Simulation summary

formula  space group  system  theory  calculated VBM–CBM gap [eV]  measured
K4Cl2IBr  P2/m  3 + 3 superlattice  DFT (PBE)  3.86  -
tetragonal SrSi2  -  -  r2SCAN+rVV10  0.00  SrSi2 (SrSi2 type, P4332): band gap 0.04 eV (thermal gap from carrier density at 180-300 K, Hall carrier density)
ScAlN2  P4/mmm  -  DFT (PBE)  0.72  -
orthorhombic FeCoPtNi intermetallic  Pmmm, no. 47  -  DFT (PBE)  0.00  -
orthorhombic GeS2  Ibam, no. 72  -  HSE06@PBE  2.99  GeS2 (amorphous): optical gap 3.07 eV
HfTiNbN3  P3m1  -  r2SCAN+rVV10  0.00  -
orthorhombic MnCoPt3Ni3 intermetallic  Pmm2, no. 25  1/1 superlattice  DFT (PBEsol)  0.00  -
tetragonal SiGe  I-4m2, no. 119  3/3 superlattice  LAK  1.02  Si0.5Ge0.5 (alloy, amorphous): optical gap 1.45 eV (film, hydrogenated a-Si,Ge:H, about 50 at.% Ge, glow discharge, Tauc plot)
hexagonal WMoSe4 (tungsten molybdenum selenide)  P-6m2, no. 187  -  GFN1-xTB (tight binding)  1.10  Mo0.5W0.5Se2 (monolayer, P63/mmc): optical gap 1.65 eV (monolayer, 12 K, photoluminescence)
KSnSb  P63mc  -  GW (G0W0 from PBE)  0.39  band gap 0.54 eV (powder, diffuse reflectance)
rhombohedral HgZnSeS  R3m, no. 160  1/1 superlattice  PBEsol+D3  0.00  -
monoclinic WMoP2Sb2  Cm, no. 8  -  DFT (PBEsol)  0.00  -
BN  -  sheet, two layers, turned 180°, N over a hollow  DFT (LDA)  3.96  -
wurtzite AlSb  -  -  DFT (PBE)  0.96  AlSb (F-43m): band gap 1.62 eV (300 K)
Bi2Se2Te  -  two-dimensional structure, bilayer, one layer rotated by 180°, Se directly above Te  DFT (LDA)  0.70  -
PtSe2  -  sheet  r2SCAN+rVV10  1.55  -
orthorhombic In2Al2SbAs2P  Pmm2, no. 25  1/1 superlattice  r2SCAN+D3(BJ)  0.85  -
PbTl2GeTe2  -  sheet  PBE+D3(BJ)  0.00  -
orthorhombic KLaTi2O6 (potassium lanthanum titanium oxide)  Pmm2, no. 25  -  GW (G0W0 from PBE)  3.34  -
monoclinic Ge4SSeTe2  Pm, no. 6  -  GLLB-SC  0.81  -
monoclinic MgCdCl4 (magnesium cadmium chloride)  C2/m, no. 12  -  PBE+D3(BJ)  3.92  -
wurtzite InSb  P63mc  -  r2SCANh  0.68  InSb (ZnS type, F-43m): band gap 0.17 eV (298 K)
TiPdPtNiSi4  Pm  1 + 1 superlattice  DFT (PBEsol)  0.00  -
CuPt-ordered InGaP2  -  -  HSE06@PBE  1.21  band gap 1.85 eV (CuPt-ordered, 298 K, ordered alloy, smallest gap observed)